Simulation summary

formula, symmetry, system, expt., method, remark, volume [Å³/atom]
PbCdTe2, No. 166, +0.5% biaxial strain in the (0001) plane, -, PBE, -, 32
Na3AsSe4, No. 114, -, -, PBE, -, 26
MgIn4P4O, P-43m, -, -, MACE-MPA-0 (machine-learned potential), -, 21
ordered MnSe0.5Te0.5, No. 115, -, -, PBEsol, not the ground state, 27
stage-2 LiC12, -, +1.2% uniaxial strain along [1-100], -, GFN1-xTB (tight binding), -, 9
CdBeSSe, No. 156, -, -, PBE, -, 21
PbCl2-type tin(II) chloride, -, -, volume 26.49 Å³/atom (diffraction), AM05, -, 26
BaCdOSe, No. 63, -, -, PBEsol, -, 23
NiHgAl4, No. 166, -, -, MACE-MPA-0 (machine-learned potential), -, 18
CuNi3Zn4, No. 139, -0.8% biaxial strain in the (001) plane, -, PBEsol, -, 12
ordered Ge0.375Si0.625, No. 8, at 2 GPa, -, r2SCAN, -, 21
SnSi5C2Ge4, No. 8, -, -, r2SCAN, -, 18
ScFe6Ge6, No. 191, spins ferromagnetic, ScFe6Ge6 (P6/mmm): volume 13.66 Å³/atom (diffraction), PBE, -, 14
ordered Mg0.5Zn0.5Se, No. 166, at 1.5 GPa, -, SCAN, -, 19
W2Mo, P-3m1, -1.5% biaxial strain in the (0001) plane, -, PBE, -, 16
VW2MoS8, No. 156, at 2 GPa, -, PBE+D3(BJ), -, 17
ordered Hf0.25Ti0.75O2, No. 6, -, -, GFN1-xTB (tight binding), doubtful: it relaxed to a cell whose proportions differ from the given one's by over 8%, 16
Mg2ZnO3, No. 164, +1% biaxial strain in the (0001) plane, -, PBE+D3(BJ), -, 10
Ge2SiN4, No. 160, -0.75% biaxial strain in the (0001) plane, -, PET-OMat-S (machine-learned potential), -, 9
PtNiSi2, No. 26, -2.4% uniaxial strain along [010], -, PBEsol, -, 13
AlB4N3P2, No. 8, -, -, rev-vdW-DF2, -, 13
Si3CO8, No. 12, at 8 GPa, -, MACE-MPA-0+D3(BJ) (machine-learned potential), -, 8
ordered InSe0.75S0.25, No. 156, -, -, MACE-MPA-0+D3(BJ) (machine-learned potential), -, 29
ordered In0.5Al0.5N, No. 156, -, -, PBE, -, 13